Ni in Fm-3m by LDA -> single-crystal elastic constant C12 205.2 GPa, single-crystal elastic constant C44 154.5 GPa, maximum local spin moment 0.597 μ_B, isotropic Poisson ratio (VRH) 0.306, longitudinal sound velocity v$_l$ (polycrystalline) 6.424 km/s, aggregate shear-wave velocity V$_S$ 3.395 km/s [observed: C12 152 GPa (fcc, single crystal), C44 124.7 GPa (cubic, single crystal, 298 K), ordered moment 0.6 μB (for Ni, reduced to saturation at 0 K), Poisson's ratio 0.3 (fcc), longitudinal speed of sound 6040 m/s (298 K), transverse speed of sound 2.96 km/s (polycrystal, 293 K)]